{"compound": "Mg3Zn2Se5", "space_group": "I4/mmm", "method": "DFT (PBEsol)", "bulk modulus B [GPa]": 71}
{"compound": "ZnMg₂O₃", "space_group": "P-3m1, no. 164", "system": "+1% biaxial strain in the (11-20) plane", "method": "PBEsol+D3", "conduction-band effective mass [m_0]": 0.30}
{"compound": "WNbTa₂O₈", "space_group": "C2/m, no. 12", "system": "C2/m order", "method": "DFT (PBE)", "average volume per atom [Å^3/atom]": 12}
{"compound": "Al₂Ga₂P₃As", "space_group": "Pm, no. 6", "system": "+1.2% biaxial strain in the (100) plane", "method": "DFT (PBEsol)", "conduction-band effective mass [m_0]": 0.36}
{"compound": "AlSc₂YN₄", "space_group": "I-4m2, no. 119", "method": "DFT (r2SCAN)", "conduction-band effective mass [m_0]": 0.29}
{"compound": "iron monosilicide", "space_group": "P2₁3, no. 198", "system": "on the lattice of RuSi", "method": "DFT (PBEsol)", "⟨d_NN⟩ [Å]": 2.347, "average of the 13 shortest interatomic distances from the Fe site [Å]": 2.686}
{"compound": "Ti₂VHfO₈", "space_group": "Cmmm, no. 65", "system": "+1.6% uniaxial strain along [100]", "method": "DFT (PBEsol)", "maximum first-shell bond length around oxygen [Å]": 2.067, "mean strain normal to the load axis [%]": -0.231}
{"compound": "hexagonal vanadium diboride", "system": "at 16 GPa", "method": "DFT (PBE)", "average volume per atom [Å^3/atom]": 7, "measured": "VB2 (P6/mmm) at ambient pressure: volume = 7.93 Å³/atom (295 K, diffraction)"}
{"compound": "VBaP₂O₈", "space_group": "C2/c, no. 15", "method": "PBE+U", "formation energy from the elements [eV atom⁻¹]": -2.9}
{"compound": "Ni", "space_group": "Fm-3m", "method": "WC", "N(E) within ~0.2 eV of E_F [states/eV per atom]": 1.657, "average band velocity magnitude at E_F [10⁵ m/s]": 2.824, "spin polarization around the Fermi energy [%]": -79.32, "maximum atom-resolved spin moment [μ_B]": 0.658, "measured": "ordered moment = 0.6 μB (fcc, for Ni, 0 K, neutron diffraction)"}
{"compound": "SnGe", "space_group": "C2/m, no. 12", "system": "+1.5% biaxial strain in the (010) plane", "method": "DFT (PBEsol)", "N(E) within ~0.2 eV of E_F [states/eV per atom]": 0.458, "strain energy [meV atom⁻¹]": 4.641, "mean in-plane normal stress in the tension-positive convention [GPa]": 2.012}
{"compound": "MgKSb", "space_group": "P4/nmm, no. 129", "method": "DFT (r2SCAN)", "minimum optical phonon frequency ω_min at the Γ point (imaginary modes negative) [cm-1]": 79.40}